{"compound": "Ga₇N₂As₃Sb₂", "space_group": "R3m", "system": "at 0.5 GPa", "method": "DFT-HSE06", "DOS near E_F (about ±0.4 eV) [states/eV per atom]": 0.091}
{"compound": "MnIr", "space_group": "P4/mmm", "experiment": "a = 2.726, c = 3.643 Å (diffraction)", "method": "DFT-PBEsol", "lattice constant a [Å]": 2.660, "lattice parameter c [Å]": 3.579, "crystallographic density D_x [g/cm³]": 16.20, "average nearest-neighbor distance [Å]": 2.596, "minimum first-shell coordination distance d_min of Mn [Å]": 2.596, "longest Mn–X distance (X = first-shell neighbor) [Å]": 2.660}